Rh (Fm-3m), at 20 GPa by MEAM (force field) => average volume per atom 12.9 Å^3/atom [experiment: Rh (Fm-3m) at ambient pressure: volume 13.75 Å³/atom (diffraction)]
TiHfCAs (P3m1) by DFT (r2SCAN) => average volume per atom 14.7 Å^3/atom
As1 Ga1 In1 N1 (P3m1, No. 156) by DFT-LDA => average volume per atom 18.1 Å^3/atom
TiAlCu2 (P4mm) by optB88-vdW => average volume per atom 13.9 Å^3/atom [experiment: TiAlCu2 (Fm-3m): volume 13.66 Å³/atom (diffraction)]
As1 Ga1 by rSCAN => average volume per atom 22.9 Å^3/atom [experiment: volume 22.59 Å³/atom (diffraction)]
TiMoN2 (Imm2), -1.6% biaxial strain in the (001) plane by DFT (r2SCAN) => average volume per atom 9.6 Å^3/atom
Hf1 N2 Sc1 (P4/mmm, No. 123) by PET-OMAD-S (machine-learned potential) => average volume per atom 11.2 Å^3/atom
cubic Laves phase Au2Bi, 6 GPa by r2SCAN+D3(BJ) => average volume per atom 20.2 Å^3/atom [experiment: Au2Bi (Fd-3m) at ambient pressure: volume 20.87 Å³/atom (diffraction)]